Computed values

[LDA] Fe2AlB2 MAB phase, parallel (FM) spin order: net moment = 0.4 μB/atom; vs lab value: Fe2AlB2 (Cmmm): net moment = 0.48 μB/atom (at 2 K, by magnetometry, on a single crystal)
[PET-OMAD-S (machine-learned potential)] Li3Y3Pd2PtSi3 (space group Imm2): shear modulus (Hill average) = 28.65 GPa, Young's modulus (Hill average) = 78.55 GPa, Poisson's ratio (Hill average) = 0.371, longitudinal speed of sound in a polycrystal = 4.602 km/s, transverse speed of sound in a polycrystal = 2.085 km/s, elastic Debye temperature = 275.6 K
[HSE06+D3] CS2 (space group P42/mnm), +0.75% biaxial strain in the (001) plane: theoretical smallest direct gap = 4.101 eV
[PBEsol] TiIn2AlO6 (space group R3), (0001) biaxial strain, ε_∥ = +2%, ε_⊥ = 0: density of states within about 0.2 eV of the Fermi level = 0.377 states/eV per atom, spin polarisation near the Fermi level = 75.12 %, largest spin moment on one atom = 0.502 μB, energy relative to the unstrained cell = 12.10 meV/atom, mean in-plane stress, positive in tension = 8.956 GPa
[ωB97X] C4H3IN2 (space group P2_1/c), keeping the C4H3BrN2 lattice: theoretical band gap = 8.3 eV
[PBEsol] NbSn2 (space group Fddd), at 3 GPa: volume = 21 Å³/atom; vs lab value: NbSn2 (Fddd) at ambient pressure: volume = 22.12 Å³/atom (diffraction)
[SCAN] Li2TlAsS4 (space group I-42m), (100)-plane biaxial strain: +1% (remark: doubtful): hole mass (harmonic mean over directions) = 0.552 m_e
[optB88-vdW] Hf2ZrTaW4Si4 (space group Amm2): energy of formation = -0.3 eV/atom
[r2SCAN] Y2Se3 (space group R-3): volume = 30 Å³/atom
[LDA] CoNiAgSb4 (space group C2/m), (010)-plane biaxial strain: -0.5%: density of states within about 0.4 eV of the Fermi level = 0.567 states/eV per atom
[HSE06] Mg2Ti2Ir2InAl (space group P-4m2), (001)-plane biaxial strain: -1%: theoretical smallest direct gap = 1.523 eV, median energy of the optical transitions = 3.494 eV, energy relative to the unstrained cell = 0.965 meV/atom, mean in-plane stress, positive in tension = -1.478 GPa
[r2SCAN] Sr3NbFe2S9 (space group P-3m1): volume = 21 Å³/atom